First-principles data

When Cu2GaInO4 (No. 164) is calculated with PBEsol, the mass per unit volume is 6.338 g/cc, the mean distance to the closest neighbouring atom is 1.899 angstrom, the lattice parameter a is 3.138 angstrom, the c-axis lattice parameter is 11.54 angstrom and the ⟨d_NN⟩ (In site, 6-fold coordination) is 2.146 angstrom.

We ran rev-vdW-DF2 on GePbCSn (No. 156) and found that its mass per unit volume is 7.089 g/cc, its mean distance to the closest neighbouring atom is 2.363 angstrom, its lattice parameter a is 4.041 angstrom, its c-axis lattice parameter is 6.800 angstrom and its ⟨d_NN⟩ (Pb site, 3-fold coordination) is 2.433 angstrom.

When Sr2Zn4TlIn (No. 166) is calculated with PBEsol, the mass per unit volume is 7.079 g/cc, the mean distance to the closest neighbouring atom is 3.038 angstrom, the lattice parameter a is 5.004 angstrom, the c-axis lattice parameter is 24.53 angstrom and the d_avg (Zn site to first-shell neighbours) is 3.189 angstrom.

We ran PBE on ZnHgSeTe (Pmm2) and found that its mass per unit volume is 6.547 g/cc, its mean distance to the closest neighbouring atom is 2.620 angstrom, its lattice parameter a is 4.354 angstrom, its b-axis lattice constant is 4.406 angstrom, its c-axis lattice parameter is 6.247 angstrom and its ⟨d_NN⟩ (Zn site, 4-fold coordination) is 2.606 angstrom.

We ran PBEsol on cubic BaZrO3 (Pm-3m) (started as Amm2) and found that its mass per unit volume is 6.240 g/cc, its mean distance to the closest neighbouring atom is 2.269 angstrom, its lattice parameter a is 4.191 angstrom and its minimum nearest-neighbour distance for Zr is 2.095 angstrom. As measured, it has a density of 6.232 g/cm³ (perovskite type, X-ray cell volume) and a = 4.193 Å (cubic perovskite).

When Na2BiVO6 (No. 146) is calculated with PBEsol, the mass per unit volume is 5.675 g/cc, the mean distance to the closest neighbouring atom is 1.983 angstrom, the lattice parameter a is 5.486 angstrom, the c-axis lattice parameter is 13.53 angstrom and the ⟨d_NN⟩ (V site, 6-fold coordination) is 1.897 angstrom.

We ran PBE on SrCaSi (No. 62) and found that its mass per unit volume is 2.837 g/cc, its mean distance to the closest neighbouring atom is 3.118 angstrom, its lattice parameter a is 8.095 angstrom, its b-axis lattice constant is 4.936 angstrom, its c-axis lattice parameter is 9.128 angstrom and its ⟨d_NN⟩ (Si site, 9-fold coordination) is 3.292 angstrom. In experiments on SrCaSi (Pnma), a = 8.108, b = 4.944, c = 9.17 Å (single crystal, single-crystal X-ray diffraction, on the paper's own axes).

We ran PBE on KScHf2O6 (No. 123) and found that its mass per unit volume is 6.624 g/cc, its mean distance to the closest neighbouring atom is 2.184 angstrom, its lattice parameter a is 4.056 angstrom, its c-axis lattice parameter is 8.182 angstrom and its ⟨d_NN⟩ (Hf site, 6-fold coordination) is 2.052 angstrom.

We ran r2SCAN on BaAl2ZrO6 (No. 123) and found that its mass per unit volume is 6.008 g/cc, its mean distance to the closest neighbouring atom is 1.998 angstrom, its lattice parameter a is 3.744 angstrom, its c-axis lattice parameter is 7.462 angstrom and its ⟨d_NN⟩ (Zr site, 12-fold coordination) is 2.519 angstrom.

We ran PBEsol on Cd2SeTe (P3m1) and found that its mass per unit volume is 5.745 g/cc, its mean distance to the closest neighbouring atom is 2.683 angstrom, its lattice parameter a is 4.447 angstrom, its c-axis lattice parameter is 7.280 angstrom and its ⟨d_NN⟩ (Cd site, 4-fold coordination) is 2.728 angstrom.

When SnGeSi2Se8 (No. 47) is calculated with PBEsol, the mass per unit volume is 5.256 g/cc, the mean distance to the closest neighbouring atom is 2.491 angstrom, the lattice parameter a is 3.748 angstrom, the b-axis lattice constant is 8.537 angstrom, the c-axis lattice parameter is 8.682 angstrom and the d_avg (Se site to first-shell neighbours) is 2.598 angstrom.

When KBiTi2O6 (No. 225) is calculated with r2SCAN, the mass per unit volume is 6.197 g/cc, the mean distance to the closest neighbouring atom is 2.107 angstrom, the lattice parameter a is 7.783 angstrom and the ⟨d_NN⟩ (Ti site, 6-fold coordination) is 1.946 angstrom. In experiments on K0.5Bi0.5TiO3 (alloy, tetragonal, P4mm), the density is 5.77 g/cm³ (ceramic, 298 K, X-ray density, powder XRD Rietveld).

When CdMgC2S6 (No. 148) is calculated with PBE, the mass per unit volume is 2.969 g/cc, the mean distance to the closest neighbouring atom is 1.904 angstrom, the lattice parameter a is 5.973 angstrom, the c-axis lattice parameter is 19.18 angstrom and the ⟨d_NN⟩ (Mg site, 6-fold coordination) is 2.613 angstrom.

We ran rev-vdW-DF2 on Cr2SbBr2I (No. 25) and found that its mass per unit volume is 5.342 g/cc, its mean distance to the closest neighbouring atom is 2.591 angstrom, its lattice parameter a is 3.615 angstrom, its b-axis lattice constant is 5.656 angstrom, its c-axis lattice parameter is 7.790 angstrom and its ⟨d_NN⟩ (Sb site, 2-fold coordination) is 2.788 angstrom.

We ran PBE+D3(BJ) on WPI (No. 187) and found that its mass per unit volume is 9.610 g/cc, its mean distance to the closest neighbouring atom is 2.621 angstrom, its lattice parameter a is 3.340 angstrom, its c-axis lattice parameter is 12.22 angstrom and its ⟨d_NN⟩ (I site, 3-fold coordination) is 2.804 angstrom.

When Hf5C2N3 (No. 166) is calculated with PBE, the mass per unit volume is 13.17 g/cc, the mean distance to the closest neighbouring atom is 2.280 angstrom, the lattice parameter a is 3.248 angstrom and the ⟨d_NN⟩ (Hf site, 6-fold coordination) is 2.295 angstrom.

When GeMoS2Se2 (No. 8) is calculated with rev-vdW-DF2, the mass per unit volume is 5.141 g/cc, the mean distance to the closest neighbouring atom is 2.440 angstrom, the lattice parameter a is 12.12 angstrom, the b-axis lattice constant is 3.315 angstrom, the c-axis lattice parameter is 6.291 angstrom and the β (conventional cell) is 93.62 degrees.

We ran PBEsol on NiAgCu2 (No. 25) and found that its mass per unit volume is 9.758 g/cc, its mean distance to the closest neighbouring atom is 2.529 angstrom, its lattice parameter a is 2.635 angstrom, its b-axis lattice constant is 4.211 angstrom, its c-axis lattice parameter is 4.503 angstrom and its ⟨d_NN⟩ (Ni site, 12-fold coordination) is 2.591 angstrom.

When BaZrO2I2 (No. 99) is calculated with PBE+D3(BJ), the mass per unit volume is 5.795 g/cc, the mean distance to the closest neighbouring atom is 2.629 angstrom, the lattice parameter a is 3.888 angstrom, the c-axis lattice parameter is 9.749 angstrom and the ⟨d_NN⟩ (Ba site, 4-fold coordination) is 2.664 angstrom.

When GaAl2N3 (No. 119) is calculated with PBEsol, the mass per unit volume is 4.258 g/cc, the mean distance to the closest neighbouring atom is 1.903 angstrom, the lattice parameter a is 3.127 angstrom, the c-axis lattice parameter is 13.21 angstrom and the ⟨d_NN⟩ (N site, 4-fold coordination) is 1.913 angstrom.

When Li3Pd (No. 139) is calculated with PBEsol, the mass per unit volume is 3.723 g/cc, the mean distance to the closest neighbouring atom is 2.666 angstrom, the lattice parameter a is 4.033 angstrom and the ⟨d_NN⟩ (Pd site, 12-fold coordination) is 2.728 angstrom.

When In5Ga3Se8 (No. 5) is calculated with PBEsol, the mass per unit volume is 5.778 g/cc, the mean distance to the closest neighbouring atom is 2.636 angstrom, the lattice parameter a is 11.01 angstrom, the b-axis lattice constant is 6.643 angstrom, the c-axis lattice parameter is 11.12 angstrom and the β (conventional cell) is 90.26 degrees.

We ran PBE on Ca4HfO6 (No. 167) and found that its mass per unit volume is 4.672 g/cc, its mean distance to the closest neighbouring atom is 2.190 angstrom, its lattice parameter a is 9.636 angstrom, its c-axis lattice parameter is 11.53 angstrom and its d_avg (Ca site to first-shell neighbours) is 2.575 angstrom.

When ZrHf2C3 (No. 164) is calculated with PBEsol, the mass per unit volume is 10.82 g/cc, the mean distance to the closest neighbouring atom is 2.309 angstrom, the lattice parameter a is 3.272 angstrom, the c-axis lattice parameter is 8.013 angstrom and the ⟨d_NN⟩ (Hf site, 6-fold coordination) is 2.306 angstrom.

When InBGaAl2As5 (No. 160) is calculated with PBEsol, the mass per unit volume is 4.718 g/cc, the mean distance to the closest neighbouring atom is 2.363 angstrom, the lattice parameter a is 3.941 angstrom, the c-axis lattice parameter is 48.98 angstrom and the d_avg (As site to first-shell neighbours) is 2.428 angstrom.

When vanadium mononitride (No. 186) is calculated with r2SCAN, the mass per unit volume is 5.089 g/cc, the mean distance to the closest neighbouring atom is 1.860 angstrom, the lattice parameter a is 2.995 angstrom, the c-axis lattice parameter is 5.455 angstrom and the ⟨d_NN⟩ (V site, 4-fold coordination) is 1.916 angstrom. Experimentally, VN (rocksalt, Fm-3m) has a density of 6.04 g/cm³ (X-ray density).

When SrLi2Ga (R-3m) is calculated with r2SCAN, the mass per unit volume is 2.919 g/cc, the mean distance to the closest neighbouring atom is 2.826 angstrom, the lattice parameter a is 4.585 angstrom, the c-axis lattice parameter is 16.05 angstrom and the ⟨d_NN⟩ (Li site, 6-fold coordination) is 2.775 angstrom.

When Mg2Pb2Se3Te (No. 156) is calculated with PBE, the mass per unit volume is 4.905 g/cc, the mean distance to the closest neighbouring atom is 2.763 angstrom, the lattice parameter a is 4.508 angstrom, the c-axis lattice parameter is 15.91 angstrom and the ⟨d_NN⟩ (Pb site, 4-fold coordination) is 2.998 angstrom.

When PbZnS2 (No. 156) is calculated with r2SCAN, the mass per unit volume is 5.335 g/cc, the mean distance to the closest neighbouring atom is 2.461 angstrom, the lattice parameter a is 3.898 angstrom and the ⟨d_NN⟩ (Zn site, 4-fold coordination) is 2.366 angstrom.

We ran PBEsol on Zr3SiO8 (No. 38) and found that its mass per unit volume is 5.561 g/cc, its mean distance to the closest neighbouring atom is 1.913 angstrom, its lattice parameter a is 3.625 angstrom, its b-axis lattice constant is 6.643 angstrom, its c-axis lattice parameter is 10.66 angstrom and its ⟨d_NN⟩ (Si site, 4-fold coordination) is 1.828 angstrom.

We ran PBE on ZnCo2Se4 (No. 227) and found that its mass per unit volume is 6.258 g/cc, its mean distance to the closest neighbouring atom is 2.411 angstrom, its lattice parameter a is 10.20 angstrom and its ⟨d_NN⟩ (Co site, 6-fold coordination) is 2.399 angstrom.

When BaRhAgIn2 (No. 107) is calculated with PBEsol, the mass per unit volume is 7.844 g/cc, the mean distance to the closest neighbouring atom is 2.840 angstrom, the lattice parameter a is 4.558 angstrom and the ⟨d_NN⟩ (Rh site, 5-fold coordination) is 2.683 angstrom.